Calculations on BaSrScFeO6 [F-43m] with DFT-HSE06 (remark: not the ground state) yield a calculated energy band gap of 1.9 eV. Calculations on RuCuZn2 [P42/mmc] with MACE-MPA-0 (machine-learned potential) yield a volume of 13 Å³/atom. With DFT-HSE06, we obtain for Ca4SbBr5 [C2/m] (-1.5% uniaxial strain along [010]) a lattice parameter a of 18.76 Å, a b lattice parameter of 4.312 Å, a lattice parameter c of 8.689 Å, a calculated density of 3.328 g/cm^3, an average distance from each atom to its closest neighbor of 2.965 Å and a minimum distance from Br to its nearest neighbors of 2.904 Å. Calculations on YHfPt<sub>6</sub> [P4/mmm] with DFT-HSE06 yield a calculated energy band gap of 0.0 eV. With DFT-r2SCAN, we obtain for Ca<sub>3</sub>Fe<sub>2</sub>O<sub>5</sub>Br<sub>2</sub> [I4/mmm] a heat of formation of -2.4 eV per atom. Calculations on C18H10Cl2O2S2 [P-1] (at 4.5 GPa) with evGW0@r2SCAN yield a calculated lowest direct band-gap energy E<sub>dir</sub> of 2.684 eV. In the lab, C18H10Cl2O2S2 (P-1) at ambient pressure shows an optical gap of 2.08 eV (295 K, optical spectroscopy). With DFT-r2SCAN, we obtain for 4H-GeC [P6<sub>3</sub>mc] a frequency of the lowest Γ-point optical mode (negative values denote imaginary frequencies) of 122.4 cm-1, an average electronic part of the relative permittivity of 7.583, an orientationally averaged refractive index in the long-wavelength limit of 2.754 and an extraordinary minus ordinary refractive index of 0.040. Calculations on TaGe [F-43m] with DFT-PBEsol yield a volume of 24 Å³/atom. Calculations on Rb<sub>3</sub>TlNa<sub>2</sub>Li<sub>2</sub>Te<sub>4</sub> [Fmm2] with PET-OMat-S (machine-learned potential) yield a frequency of the lowest Γ-point optical mode (negative values denote imaginary frequencies) of 15.33 cm-1. Calculations on Pb<sub>2</sub>FeTaO<sub>6</sub> [P4/mmm] (-1.2% biaxial strain in the (110) plane) with DFT-PBEsol (remark: not the ground state; doubtful) yield a volume of 12 Å³/atom. With MS-B86bl, we obtain for MgAu<sub>5</sub>Ag<sub>2</sub> [I4/mmm] (+1.5% biaxial strain in the (100) plane) a near-Fermi-level density of states (DOS, window half-width ≈ 0.2 eV) of 0.280 states/eV per atom. With optPBE-vdW, we obtain for CoCuAs [F-43m] a volume of 14 Å³/atom.